Simulation summary

With r2SCAN, we obtain for Zr substituting for Ca in CaAu2Al (space group R-3m) (1 in 8) an a-axis length of 4.459 Å, a c-axis length of 14.55 Å, an average distance from the dopant site to its 14 nearest neighbors of 3.214 Å and a ΔV_atom/V_atom of -3.644 %.
Calculations on an Ag_Pd center in Hf-Pd-Cu compound HfPdCu (space group P4/nmm, No. 129) (1-in-8 replacement) with r2SCAN yield an a-axis length of 3.395 Å, a c-axis length of 8.361 Å, an average distance from the dopant site to its 10 nearest neighbors of 2.830 Å and a ΔV_atom/V_atom of 0.526 %.
Calculations on the Ni-Ag-Al compound Ni2AgAl3 (space group P4/mmm, No. 123) with r2SCAN yield an a-axis length of 2.872 Å and a c-axis length of 9.597 Å.
Calculations on Ag substituting for Rh in La2Rh3Au (space group R-3m) (1 in 12) with r2SCAN yield an a-axis length of 5.568 Å, a c-axis length of 13.23 Å, an average distance from the dopant site to its 6 nearest neighbors of 2.778 Å and a ΔV_atom/V_atom of 1.185 %.
Calculations on SrAuSi (strontium gold silicide) (space group P3m1, No. 156) with r2SCAN yield an a-axis length of 4.283 Å and a c-axis length of 4.634 Å.
With r2SCAN, we obtain for La3NbO7 (lanthanum niobium oxide) (space group Cmcm, No. 63) an a-axis length of 11.19 Å, a b of 7.561 Å and a c-axis length of 7.785 Å. As measured, La3NbO7 (Cmcm) has a = 11.167, b = 7.629, c = 7.753 Å (diffraction, on the paper's own axes).
Calculations on Ta2Ni3Ge (tantalum nickel germanide) (space group P63/mmc, No. 194) with r2SCAN yield an a-axis length of 4.853 Å, a c-axis length of 7.718 Å, a D_calc of 12.88 g/cc, an average nearest-neighbor distance of 2.497 Å and a smallest interatomic separation of 2.360 Å.
With PBEsol, we obtain for the Mo-Co-Pt-Al compound Mo3Co2PtAl2 (space group Pm, No. 6) an a-axis length of 5.176 Å, a b of 4.328 Å and a c-axis length of 5.362 Å.
Calculations on Nb substituting for Pt in PtTe (space group R-3m) (1 in 14) with r2SCAN+rVV10 yield an a-axis length of 3.979 Å, a c-axis length of 20.28 Å, an average distance from the dopant site to its 6 nearest neighbors of 2.702 Å and a ΔV_atom/V_atom of 1.018 %.
Calculations on Mg5MnS6 (magnesium manganese sulfide) (space group C2/m, No. 12) with r2SCAN yield an a-axis length of 6.372 Å, a b of 11.04 Å and a c-axis length of 6.371 Å.
Calculations on Ge substituting for Si in ThSi2-type YSi2 (space group I41/amd) (1 in 20) with r2SCAN yield an a-axis length of 3.980 Å, a c-axis length of 14.62 Å, an average distance from the dopant site to its 3 nearest neighbors of 2.443 Å and a ΔV_atom/V_atom of 0.655 %.
Calculations on a Te_Sb center (8-fold site) in BaCaZnSb2 (barium calcium zinc antimonide) (space group Cmc21, No. 36) (1-in-12 replacement) with r2SCAN yield an a-axis length of 4.688 Å, a b of 18.32 Å, a c-axis length of 7.393 Å, an average distance from the dopant site to its 8 nearest neighbors of 3.312 Å and a ΔV_atom/V_atom of 0.259 %.
Calculations on the Ag-Al compound Ag4Al7 (space group P1, No. 1) with r2SCAN yield an a-axis length of 3.995 Å, a b of 6.460 Å and a c-axis length of 7.462 Å.
Calculations on TiTaW2Co12 (space group Amm2) with r2SCAN yield an a-axis length of 5.040 Å, a b of 7.127 Å and a c-axis length of 10.08 Å.
With r2SCAN, we obtain for a Ru_Ir center in Ti-Ir-Al compound TiIr2Al (space group I4/mmm, No. 139) (1-in-16 replacement) an a-axis length of 4.130 Å, a c-axis length of 6.664 Å, an average distance from the dopant site to its 12 nearest neighbors of 2.741 Å and a ΔV_atom/V_atom of -0.192 %.
Calculations on YPtSn (space group P-62m) with r2SCAN yield an a-axis length of 7.484 Å, a c-axis length of 4.017 Å, a D_calc of 10.30 g/cc, an average nearest-neighbor distance of 2.876 Å and a smallest interatomic separation of 2.789 Å. Experimentally, it has a = 7.433, c = 3.992 Å (Fe2P type).
Calculations on Sb substituting for Se (site 1 of 2) in BeCdSe2 (space group Pna21) (1 in 16) with r2SCAN yield an a-axis length of 6.759 Å, a b of 8.092 Å, a c-axis length of 6.602 Å, an average distance from the dopant site to its 2 nearest neighbors of 2.404 Å and a ΔV_atom/V_atom of 1.536 %.
Calculations on CaLaGaSi (space group Amm2) with r2SCAN yield an a-axis length of 4.094 Å, a b of 4.557 Å and a c-axis length of 11.15 Å.
Calculations on a Cd_Nb center in NbS (niobium sulfide) (space group P-3m1, No. 164) (1-in-18 replacement) with r2SCAN yield an a-axis length of 3.337 Å, a c-axis length of 6.628 Å, an average distance from the dopant site to its 6 nearest neighbors of 2.628 Å and a ΔV_atom/V_atom of 2.369 %.
With r2SCAN, we obtain for a Rh_Ir center (next to 8 Ir and 4 Ni) in Ir-Ni compound Ir3Ni4 (space group I4/mmm, No. 139) (1-in-15 replacement) an a-axis length of 2.667 Å, a c-axis length of 23.88 Å, an average distance from the dopant site to its 12 nearest neighbors of 2.640 Å and a ΔV_atom/V_atom of -0.138 %.
With r2SCAN, we obtain for Cu substituting for Li (site 2 of 2) in hexagonal LiO (space group P63/mmc) (25% Cu) an a-axis length of 2.965 Å, a c-axis length of 8.658 Å and an average distance from the dopant site to its 6 nearest neighbors of 2.086 Å.
With r2SCAN, we obtain for the Ni-Zn-Al compound Ni6ZnAl8 (space group R-3, No. 148) an a-axis length of 6.936 Å and a c-axis length of 14.60 Å.
Calculations on KCuH2 (potassium copper hydride) (space group I-42d, No. 122) with r2SCAN yield an a-axis length of 5.339 Å and a c-axis length of 7.486 Å.
Calculations on Br substituting for Se (site 1 of 4) in KSb2Se4 (space group P-1) (1 in 16) with PBEsol yield an a-axis length of 6.294 Å, a b of 7.062 Å, a c-axis length of 9.443 Å, an average distance from the dopant site to its 2 nearest neighbors of 3.050 Å and a ΔV_atom/V_atom of 0.763 %.
Calculations on a Ge_Zn center in ZnTe (zinc telluride) (space group P6422, No. 181) (1-in-12 replacement) with r2SCAN yield an a-axis length of 4.295 Å, a c-axis length of 9.855 Å, an average distance from the dopant site to its 4 nearest neighbors of 2.883 Å and a ΔV_atom/V_atom of 1.467 %.
With r2SCAN, we obtain for In5SnSe6 (indium tin selenide) (space group Cm, No. 8) (well-separated dopants) an a-axis length of 10.97 Å, a b of 8.301 Å, a c-axis length of 15.12 Å and a d_min(Sn–Sn) of 4.938 Å.
Calculations on the Mn-Rh-Al compound MnRh2Al3 (space group P4/mmm, No. 123) with PBEsol yield an a-axis length of 2.935 Å, a c-axis length of 8.964 Å, a D_calc of 7.347 g/cc, an average nearest-neighbor distance of 2.550 Å and a smallest interatomic separation of 2.541 Å.
Calculations on FeSO4 (space group Pnma) with r2SCAN yield an a-axis length of 8.713 Å, a b of 6.780 Å and a c-axis length of 4.798 Å. As measured, it has a = 8.704, b = 6.801, c = 4.787 Å (293 K, diffraction, on the paper's own axes).
Calculations on ZrMo2O8 (zirconium molybdenum oxide) (space group C2/m, No. 12) with r2SCAN+D3(BJ) yield an a-axis length of 9.776 Å, a b of 6.020 Å, a c-axis length of 5.439 Å, a D_calc of 4.277 g/cc, an average nearest-neighbor distance of 1.790 Å and an average distance d_avg from Zr to the 6 nearest atoms of 2.083 Å. When ZrMo2O8 (phase not stated) is measured, the density is 3.9 g/cm³.
Calculations on S substituting for O (next to 1 Cu and 2 Ta) in CuTaO3 (space group C2/m) (4.17% S) with HSE06 yield an a-axis length of 9.678 Å, a b of 8.525 Å, a c-axis length of 6.995 Å, an average distance from the dopant site to its 3 nearest neighbors of 2.362 Å and a ΔV_atom/V_atom of 2.011 %.
Calculations on an Al_Co center in Hf-Fe-Co compound HfFeCo4 (space group F-43m, No. 216) (1-in-16 replacement) with r2SCAN yield an a-axis length of 6.733 Å, an average distance from the dopant site to its 6 nearest neighbors of 2.396 Å and a ΔV_atom/V_atom of 1.132 %.
Calculations on MgPdF6 (magnesium palladium fluoride) (space group R-3, No. 148) with r2SCAN yield an a-axis length of 4.953 Å and a c-axis length of 13.55 Å. In the lab, it shows a = 4.98, c = 13.48 Å (LiSbF6 type).